Simulation summary

1. trigonal EuZn₂P₂ (europium zinc phosphide) in P-3m1: RPBE magnetic moment per atom 1.40 Bohr magnetons per atom [experiment: saturation moment per atom 1.36 μB (trigonal CaAl2Si2-type, single crystal, 2 K, SQUID magnetisation isotherm)]
2. U3Si in I4/mcm: MS2 U spin magnetic moment ms 0.00 μB
3. monoclinic BaGa₂Si₂O₈ in C2/c: r2SCAN+D3 (remark: of the electrons alone, at long wavelengths) optical index n 1.65, optical birefringence 0.0173
4. matlockite-type bismuthyl bromide: HSEsol (remark: without LO-TO splitting) highest Γ-point phonon frequency 495 cm^-1
5. rock-salt LaTe in Fm-3m: rVV10 shear modulus (isotropic average) 21.0 GPa, E (polycrystalline average) 55.8 GPa, Poisson's ratio of a randomly oriented polycrystal 0.331, single-crystal elastic constant C11 139 GPa, single-crystal elastic constant C12 13.1 GPa, single-crystal elastic constant C13 13.1 GPa
6. cubic mercury chromium selenide in Fd-3m: SCAN average volume per atom 22.4 Å³ per atom
7. C40 tantalum disilicide: OFR2 E_f -0.44 eV/atom [experiment: formation enthalpy -28.466 kcal/mol (298 K)]
8. L12 YPd₃: BEEF-vdW average volume per atom 18.0 Å³ per atom [experiment: volume 16.89 Å³/atom (diffraction)]
9. CdCl2-type nickel dichloride: r2SCAN meta-GGA calculated Eg (direct) 2.73 eV [experiment: band gap 4.7 eV (single crystal, 100 K, photoconductivity)]
10. rock-salt RbI in Fm-3m: HSE06+D3 single-crystal elastic constant C33 35.8 GPa, single-crystal elastic constant C44 2.3 GPa, single-crystal elastic constant C66 2.3 GPa [experiment: C44 2.9 GPa (rocksalt, low-temperature limit)]
11. chalcopyrite silver aluminium telluride: rVV10 average volume per atom 31.8 Å³ per atom [experiment: volume 29.31 Å³/atom (diffraction)]
12. HoB2 in P6/mmm: SCAN E_f -0.64 eV/atom
13. Na2Ti2Sb2O in I4/mmm: optB86b-vdW Ti spin magnetic moment ms 0.00 μB
14. rock-salt MnO in Fm-3m: PBE+D3 (remark: D3 may have made this false) highest zone-center phonon frequency with LO-TO splitting 419 cm^-1, long-wavelength LO phonon frequency ωLO 419 cm^-1 [experiment: zone-centre LO phonon 552 cm⁻¹ (infrared reflectivity oscillator fit)]
15. rocksalt lithium chloride in Fm-3m: RPBE cell length a 5.259 Å [experiment: a = 5.13 Å (rock-salt (B1), 298 K)]
16. C15 LaPt₂: r2SCANh cell length a 7.808 Å [experiment: a = 7.755 Å (diffraction)]